| Crystal | Symmetry | Case | experiment | Functional | Remark | Result |
|---|---|---|---|---|---|---|
| BaCaPd2Al4 | Amm2 | - | - | PET-OMAD-S (machine-learned potential) | - | E_form -0.59 eV per atom |
| Ga3AgP2Se2 | No. 115 | - | - | DFT-LDA | - | hole effective mass (harmonic mean over directions) 0.184 m_0 |
| HfTaIn4 | P4/mmm | +1% biaxial strain in the (001) plane | - | GGA-PBEsol | - | volume per atom 22.1 Å3/atom |
| Ta2Si3C4Ge | No. 119 | -4.5% equibiaxial strain in (110) | - | r²SCAN | - | volume per atom 13.2 Å3/atom |
| Pd4Mg3In5 | P-43m | - | - | PET-OMat-S (machine-learned potential) | - | Voigt–Reuss–Hill shear modulus 7.66 GPa; polycrystalline Young's modulus (Hill) 22.12 GPa; elastic stiffness c11 77.23 GPa; elastic stiffness c12 60.56 GPa; elastic stiffness c44 7.24 GPa; Poisson's ratio (Voigt–Reuss–Hill average) 0.444 |
| MoVO2 | No. 166 | - | - | AM05 | - | E_form -1.56 eV per atom |
| Pd5YTe | No. 123 | - | - | r2SCAN+SOC | - | DOS within ~0.2 eV of EF 0.371 states/eV per atom |
| AlAu4Sc | No. 216 | - | - | HSE | - | bulk modulus 128 GPa |
| MoTa2Si | No. 131 | - | - | GGA-PBEsol | - | elastic stiffness c33 453.6 GPa; elastic stiffness c44 109.4 GPa; Poisson's ratio (Voigt–Reuss–Hill average) 0.271; longitudinal acoustic velocity (polycrystalline average) 5.549 km s⁻¹; polycrystalline shear wave velocity 3.112 km s⁻¹; elastic Debye temperature θD 412.6 K |
| Pt2Zr2S2Te3Se3 | No. 8 | - | - | r2SCAN+D3(BJ) | - | volume per atom 23.9 Å3/atom |
| SnPb2SiO8 | Cmmm | - | - | GGA-PBEsol | - | Voigt–Reuss–Hill shear modulus 67.87 GPa; polycrystalline Young's modulus (Hill) 180.4 GPa; Poisson's ratio (Voigt–Reuss–Hill average) 0.329; longitudinal acoustic velocity (polycrystalline average) 5.768 km s⁻¹; polycrystalline shear wave velocity 2.912 km s⁻¹; elastic Debye temperature θD 425.6 K |
| GaInAg2Ti2 | No. 187 | - | - | GGA-PBEsol | - | ρλ perpendicular to the c-axis 27.27 10⁻¹⁶ Ω m²; bulk resistivity × MFP, c direction 5.178 10⁻¹⁶ Ω m²; Poisson's ratio (Voigt–Reuss–Hill average) 0.304; longitudinal acoustic velocity (polycrystalline average) 4.846 km s⁻¹; polycrystalline shear wave velocity 2.573 km s⁻¹; elastic Debye temperature θD 332.4 K |
| Au2Ag2Nb | No. 8 | - | - | HSE | - | E_form 0.14 eV per atom |
| TaV2W3 | Amm2 | - | - | HSE | - | computed energy gap 0.00 eV |
| Ga2GeSe | I-42d | at 4 GPa | - | HSE | - | a-axis lattice constant 5.636 Å; c-axis length 11.40 Å; density 5.340 g/cm3; average nearest-neighbor distance 2.420 Å; shortest Se nearest-neighbour distance 2.513 Å; first-shell Se bond distance (max.) 2.513 Å |
| RhNiMo2 | No. 25 | - | - | GGA-PBEsol | - | softest optical mode frequency at q = 0 (negative if unstable) 115.4 cm-1; λ 0.369; electron mean free path at room temperature 5.976 nm |
| HfZnSc2O6 | No. 146 | - | - | GGA-PBEsol | - | static dielectric constant 20.5 |
| two-layer pseudowollastonite (calcium metasilicate) | - | under uniaxial strain of +2.4% in the [001] direction | - | PET-MAD-S 1.6+D3(BJ) (machine-learned potential) | - | elastic strain energy 2.787 meV per atom; σ (uniaxial, tension positive) 2.931 GPa |
| Ga5PAsSb3 | No. 160 | - | - | PET-OMat-S (machine-learned potential) | without LO-TO splitting | highest optical phonon frequency at Γ 328 cm-1 |
| InPtF6 | No. 12 | - | - | r2SCAN+rVV10 | doubtful: the average over energy may be far from the value at the Fermi level itself, and can even change the other way | DOS within ~0.2 eV of EF 0.626 states/eV per atom |
| Ga2AgZr | No. 123 | external pressure of 1.5 GPa | - | r²SCAN | - | a-axis lattice constant 4.191 Å; c-axis length 3.937 Å; density 8.132 g/cm3; average nearest-neighbor distance 2.875 Å |
| AlZn2Ba2 | No. 71 | - | - | DFT-LDA | - | DOS within ~0.2 eV of EF 0.712 states/eV per atom |
| N2S3O | No. 9 | external pressure of 8 GPa | - | MACE-MPA-0+D3(BJ) (machine-learned potential) | doubtful: it relaxed to a cell whose proportions differ from the given one's by over 8% | volume per atom 14.5 Å3/atom |
| monoclinic BaCO3 | P21/m | at 12 GPa | - | HSE | - | computed energy gap 6.65 eV |
| Ca4AsSbO | No. 107 | - | - | PBEsol+D3 | - | average electron effective mass 0.21 m_0 |
| CdBa2B2O6 | No. 12 | under uniaxial strain of +3% in the [010] direction, other dimensions fixed | - | DFT-LDA | - | elastic strain energy 8.266 meV per atom; σ (uniaxial, tension positive) 6.619 GPa |
| ordered Hf0.25Ti0.75C | No. 221 | - | - | GGA-PBEsol | without LO-TO splitting | highest optical phonon frequency at Γ 677 cm-1 |
| CdAl2Se4 (cadmium aluminum selenide) | No. 66 | - | CdAl2Se4 (I-4): band gap 3.08 eV (13 K, optical energy gap) | HSE | - | computed smallest valence-to-conduction band gap at the same k-point 1.277 eV |
| Al3InSb2P2 | No. 156 | - | - | GGA-PBEsol | - | E_form -0.22 eV per atom |
| ordered ScTe0.5S0.5 | No. 160 | - | - | GGA-PBEsol | - | E_form -1.65 eV per atom |
| Rb2LuScS4 | P2/m | - | - | mBEEF | - | volume per atom 25.7 Å3/atom |
| V2GaAlO8 | No. 8 | - | - | r2SCAN-L | doubtful | average electron effective mass 2.26 m_0 |